Simulation summary

TiPt2, film with its surfaces parallel to the (010) planes, approximately 8 Å thick, with Pd on the outermost Pt sites / r2SCAN / total magnetic moment per atom: 0.16 μB/atom
monoclinic Hg2ZnSTe2 [Cm], selenium substitutional on tellurium (site 2 of 4), substitution level 1/12 / r2SCAN / substitution energy E_sub: -0.39 eV
orthorhombic TaNb2Ge6 [C222] / WC / mean atomic volume: 15.9 A^3/atom
monoclinic Cr2MnZnF8 [C2/m], (100) facet, 6.8 Å thick / HSE06 (remark: not the ground state) / ionization potential (IP): 4.08 eV
trigonal Y3PSe2 [P-3m1] / HSE06 / theoretical bandgap: 0.00 eV
trigonal Ca9Sn3O2 [P-3m1], strontium substitutional on calcium (14-fold site), substitution level 1/18 / r2SCAN+D3(BJ) / substitution energy E_sub: 0.28 eV
rhombohedral InGa6P5As2 [R3m], neutral gallium vacancy (site 1 of 6), supercell size: 42 atoms / BEEF-vdW (remark: doubtful: the moment doesn't fit the electron count, so bands are partly filled on this k-mesh) / net magnetic moment of the simulation cell (spin only): 1.398 Bohr magnetons / max. atomic spin moment ms: 0.197 Bohr magnetons
wolframite-type FeVO4 [P2/c], (001) surface, 7.1 Å film / TASK (remark: not the ground state) / max. atomic spin moment ms: 4.173 Bohr magnetons
tetragonal MoRu2Ni [P4/mmm], gold substitutional on ruthenium, substitution level 1/16 / r2SCAN / density of states within about 0.4 eV of the Fermi energy: 0.781 states/eV per atom
Sr2MnGe2OS6 [P-421m], In substituting for Ge, 1 in 8 / HSE06 (remark: not the ground state; doubtful: the k-mesh, or the interpolation on it, may be too coarse) / theoretical largest eigenvalue gap in the neighborhood of the Fermi level: 2.571 eV; vs observed: undoped Sr2MnGe2OS6 (P-421m): band gap 3.2 eV (powder, diffuse reflectance)
rhombohedral IrAlF6 [R-3] / HISS / theoretical bandgap: 5.77 eV
trigonal Fe2CoNi3 [P-3m1] / PBEsol / mean atomic volume: 10.6 A^3/atom
cubic ScTaRuIr [F-43m], neutral antisite ruthenium on the scandium sublattice, 32-atom cell, μi = μi(pure element) / r2SCAN / defect formation enthalpy ΔHf: 1.59 eV
Sr2ZnHg2Al [P-6m2] / r2SCAN / mean atomic volume: 27.3 A^3/atom
trigonal Zn4S2SeTe [P3m1], neutral tellurium vacancy (site 1 of 2), supercell size: 48 atoms / PBEsol / theoretical largest eigenvalue gap in the neighborhood of the Fermi level: 0.476 eV / theoretical electronic gap between occupied and empty levels: 0.476 eV
orthorhombic TiNbNi [Ima2], (010) facet, 12.1 Å thick / optB88-vdW / E_vac − EF: 3.26 eV
monoclinic Nb6CP2 [C2/m] / PBEsol / mean atomic volume: 14.8 A^3/atom
cubic Ba2MgSbO6 [Fm-3m] / r2SCAN / density of states within about 0.4 eV of the Fermi energy: 0.665 states/eV per atom
triclinic Ta2W2S7Te [P1], scandium substitutional on tantalum (4-fold site), substitution level 1/4 / HSE06+D3(BJ) / density of states within about 0.4 eV of the Fermi energy: 0.306 states/eV per atom
ScFe6Ge4 [R-3m], Al substituting for Ge (10-fold site), 1 in 16 / r2SCAN (remark: not the ground state) / lattice parameter a: 5.088 Å / unit cell dimension c: 20.17 Å / average distance from the dopant site to its 10 nearest neighbors: 2.584 Å / ΔV_atom/V_atom: -0.043 %
orthorhombic Al2BAs3 [Imm2], (010) facet, 17.1 Å thick / r2SCAN / electron affinity: 3.98 eV
Ca5Ag4Zn, (101) film, about 7 Å thick ({510} on the underlying cubic axes), with Cu for the outermost Ag / HSE06 / density of states within about 0.2 eV of the Fermi energy: 0.449 states/eV per atom
orthorhombic Mg2RhCoSb2 [Ibam] / r2SCAN / E_f: -0.41 eV/atom
Y4Ru2Ag, film with its surfaces parallel to the (0001) planes, approximately 8 Å thick, indexed in the ordered unit cell, with La on the outermost Y sites / optPBE-vdW / E_vac − EF: 2.52 eV
monoclinic Hf2Zr2Ta3NbSn4 [C2] / PET-OMat-S (machine-learned potential) / polycrystalline shear modulus in the Voigt-Reuss-Hill approximation: 40.31 GPa / Young's modulus (Voigt–Reuss–Hill average): 109.5 GPa / max. Γ phonon freq. (computed cell): 228.3 cm⁻¹ / ν (Hill average): 0.358 / isotropic aggregate VP: 4.117 km s⁻¹ / isotropic aggregate VS: 1.936 km s⁻¹
rhombohedral SnGeO3 [R-3], two-dimensional (2D) nanosheet, 1-layer slab / r2SCAN+rVV10 / theoretical bandgap: 4.18 eV
AgNCO [P21/m], Ge substituting for C, 6.25% Ge / HSE06+D3(BJ) (remark: doubtful: the cell isn't fully relaxed) / theoretical largest eigenvalue gap in the neighborhood of the Fermi level: 3.660 eV / theoretical electronic gap between occupied and empty levels: 3.660 eV
Ba5Sr4Mg [P4/mmm], (101) surface, 8.6 Å film / BEEF-vdW / E_vac − EF: 2.58 eV
Au9AgIn2 [P4/mmm] / r2SCAN / density of states within about 0.4 eV of the Fermi energy: 0.300 states/eV per atom
orthorhombic ordered In0.5Ga0.5Se [Pmm2] / HISS / theoretical smallest valence-to-conduction band gap at the same k-point: 1.822 eV / directional harmonic mean hole mass ⟨1/mh*⟩⁻¹: 0.351 m₀
orthorhombic Mg2AgGaSe2S2 [Fmm2] / r2SCAN / onset of the high-absorption region (α ≥ 10/μm): 3.279 eV / reflectance (589 nm): 18.56 % / refractive index n (λ = 589 nm): 2.514 / Im(ñ) at 589 nm: 0.000 / refractive index n (λ = 193 nm): 2.564 / Im(ñ) at 193 nm: 1.472
V10Mo [C2/m] / HSE06 / density of states within about 0.4 eV of the Fermi energy: 1.139 states/eV per atom